DFT results

| crystal | symmetry | functional | result | observed |
|---|---|---|---|---|
| Nb2CoRu5B2 | P4/mbm, No. 127 | DFT-r2SCAN | maximum ρλ over the transport axes 27.7 ×10⁻¹⁶ Ω m²; current spin polarization 16 % | - |
| phosphorus pentoxide (P2O5) | P41212, No. 92 | DFT-r2SCAN | V/N 10.0 Å^3/atom | P2O5 (Pnma): volume = 11.50 Å³/atom (233 K, diffraction) |
| Ca2RhPt3Sb4 | P-4m2 | DFT-r2SCAN | L* 72; redness (a*) 4; CIELAB b* 7; C* value in CIELAB color space 8 | - |
| Ba2Ni2Ge | R-3m, No. 166 | r²SCAN+rVV10 | maximum ρλ over the transport axes 70.8 ×10⁻¹⁶ Ω m²; current spin polarization 16 % | - |
| Sc2HfS5 | Cmcm, No. 63 | DFT-r2SCAN | bandgap pressure coefficient α_P -81.6 meV/GPa; theoretical ∂E_g/∂(ln V) 5.08 eV; theoretical direct band gap deformation potential ∂E_g,dir/∂ln V 3.00 eV; inverse volume compressibility 62.2 GPa | - |
| NiPt2Sn8 | P-1, No. 2 | DFT-r2SCAN | shortest Ni–Sn bond length 2.51 Å; shortest Pt–Sn bond length 2.69 Å | - |
| Tl2YPuO6 | Fm-3m, No. 225 | DFT-r2SCAN | electron effective mass 17.00 mₑ | - |
| lutetium oxide (Lu2O3) | R-3c, No. 167 | r²SCAN shifted to the HSE06 gap | refractive index n (λ → ∞) 1.95; optical dielectric constant 3.79; index of refraction at 589 nm 1.97; birefringence in the long-wavelength limit 0.044; birefringence Δn at 589 nm 0.047; Abbe number V_d 49 | Lu2O3 (Ia-3): refractive index = 1.91 (ceramic), electronic permittivity = 4 |
| baylissite (K2Mg(CO3)2·4H2O) | - | r²SCAN+rVV10 | bandgap pressure coefficient α_P 204 meV/GPa; theoretical ∂E_g/∂(ln V) -6.21 eV; theoretical direct band gap deformation potential ∂E_g,dir/∂ln V -6.36 eV; inverse volume compressibility 30.5 GPa | - |
| Fr2YbBr4 | I4/mmm | r²SCAN+rVV10 | in-plane (ab) electron effective mass 0.33 mₑ; electron mass parallel to the c-axis 0.34 mₑ | - |
| YInSe2 | R-3m, No. 166 | r²SCAN+rVV10 | bulk modulus B 43 GPa | - |
| Fe19Si12O48 | P-1, No. 2 | r²SCAN+U | shortest Si–O bond length 1.60 Å; shortest Fe–O bond length 1.93 Å | - |